DFT results

Task: estimate the r²SCAN result for Li2MgPb in Fm-3m.
Answer: density 5.26 g/cm³, energy above competing phases 34 meV/atom, cohesive energy 2.23 eV/atom and states at Fermi level 0.22 per eV per atom

Q: What does r²SCAN give for SrPd₉As₂P₃ in P6₃/mmc?
A: The formation energy is -0.58 eV/atom.

Experiment gives YOF (R-3m) a band gap of 7.2 eV (powder).
Task: estimate the HSE06 result for YOF in P-3m1.
Answer: calculated least direct gap 6.76 eV

Task: estimate the r²SCAN result for Cd2BiI in R-3m.
Answer: formation energy -0.14 eV/atom